First-principles data

| formula | space group | case | method | remark | result | lab value |
|---|---|---|---|---|---|---|
| beryllium bismuth oxide BeBiO3 | R3 | - | r2SCAN | - | computed VBM–CBM gap 1.39 eV | - |
| LiCdTeI | R3m | - | PET-OMat-S+D3(BJ) (machine-learned potential) | - | K0 25 GPa | - |
| HfAgZn2 intermetallic | Fm-3m | - | HSE06 | - | c44 59.91 GPa; ν_VRH 0.334; aggregate compressional wave velocity VP 3.923 km/s; isotropic aggregate VS 1.960 km/s; θD^el 255.8 K | - |
| ScCaPO | Pmma | - | HSE06 | - | average volume per atom 19.7 A^3/atom | - |
| zinc metavanadate | Amm2 | external pressure of 4 GPa | PBEsol | - | computed Eg^dir 1.487 eV | ZnV2O6 (C2/m) at ambient pressure: smallest direct gap 2.6 eV (powder, diffuse reflectance) |
| indium tin bismuth antimonide In2Sn2BiSb | P-4m2 | - | r2SCAN | doubtful: the cell and its end members may not have kept one structure | energy of mixing ΔE_mix (reference states: InSnBi and InSnSb, both in space group F-43m) -2.256 meV/atom | - |
| half-Heusler IrTiSb | - | uniaxial strain ε = -2.4% along [110] | DD-RSH-CAM | - | computed VBM–CBM gap 1.42 eV | unstrained IrTiSb (F-43m): optical gap 2.4 eV (diffuse reflectance) |
| CdHg3H4Br4 | P1 | - | WC | doubtful: it includes the strain energy of another functional's geometry | energy of mixing ΔE_mix (reference states: HgHBr and CdHBr, both in space group P1) -13.78 meV/atom | - |
| CsBeBr3 | C2/m | - | PBEsol | - | average volume per atom 32.4 A^3/atom | - |
| Ca4GeAs | P4/mmm | - | PBEsol | - | c33 89.55 GPa; c44 18.40 GPa; orientationally averaged unscreened plasma frequency 2.526 eV; Drude plasma frequency for light polarized in the basal plane 2.425 eV; Drude plasma energy ħω_p along the c axis 2.717 eV; bulk resistivity × MFP, directional mean 30.01 10⁻¹⁶ Ω m² | - |
| Al2B6N5P3 | P3m1 | - | HLE17 | - | effective mass of electrons 0.72 m0 | - |
| GaTaOCl4 | C2 | - | r²SCAN+rVV10 | - | softest optical mode frequency at q = 0 (negative if unstable) 15.90 cm-1 | - |
| Sc4Co | I4/m | +1% biaxial strain in the (100) plane | BLYP | - | density of states N(E) averaged over approximately EF ± 0.2 eV 1.275 states/eV per atom | - |
| Zn2Mg2STe3 | Cm | - | LDA | doubtful: it includes the strain energy of another functional's geometry | ΔHf -0.70 eV atom⁻¹ | - |
| ZnCd3S2Te2 | R3m | - | r2SCAN | - | softest optical mode frequency at q = 0 (negative if unstable) 25.11 cm-1; direction-averaged lattice contribution to the thermal conductivity at room temperature 4.329 W m⁻¹ K⁻¹; lattice thermal conductivity perpendicular to the c axis at room temperature 5.018 W m⁻¹ K⁻¹; isotropic average of the lattice thermal conductivity tensor at room temperature in the absence of isotopic disorder 4.422 W m⁻¹ K⁻¹ | - |
| Si2GeSn | Cm | - | PBEsol | - | average volume per atom 19.0 A^3/atom | - |
| CrCu3 intermetallic | Fm-3m | - | MS-PBEl | not the ground state | net magnetic moment μ 0.95 μ_B/atom | - |
| zirconium indium nitride Zr3InN | Pm-3m | - | PBEsol | - | average volume per atom 17.8 A^3/atom | - |
| magnesium cadmium zinc sulfide MgCd2Zn2S5 | Imm2 | ε_biax = -1% in the (001) plane | r2SCAN | - | energy relative to the unstrained structure 0.926 meV/atom; mean biaxial stress (tension positive) -0.671 GPa | - |
| Cd5SSe4 | I-4m2 | - | r²SCAN+D3(BJ)-ATM | - | hole effective mass (harmonic mean over directions) 0.257 m0 | - |
| nickel trialuminide | C2/m | uniaxial strain ε = +1% along [100] | r2SCAN | - | lattice parameter a 8.976 Å; b-axis lattice constant 2.760 Å; cell length c 4.593 Å; volumetric mass density 4.178 g/cm³; mean nearest-neighbour distance 2.567 Å; shortest Al–X distance (X in the first shell) 2.543 Å | unstrained NiAl3 (ε, Pnma): density 3.95 g/cm³ |
| IrAg5 | Cmmm | - | r2SCAN | - | ΔHf 0.26 eV atom⁻¹ | - |
| tungsten hafnium sulfide WHf3S8 | P-6m2 | - | rVV10 | - | density of states N(E) averaged over approximately EF ± 0.4 eV 0.253 states/eV per atom; arithmetic mean of the Voigt and Reuss shear moduli 21.32 GPa; Hill Young's modulus EH 55.61 GPa; c11 155.6 GPa; c12 59.93 GPa; c13 10.13 GPa | - |
| barium strontium zinc phosphide BaSrZnP2 | Cmc21 | - | r2SCAN | - | ΔHf -1.12 eV atom⁻¹ | - |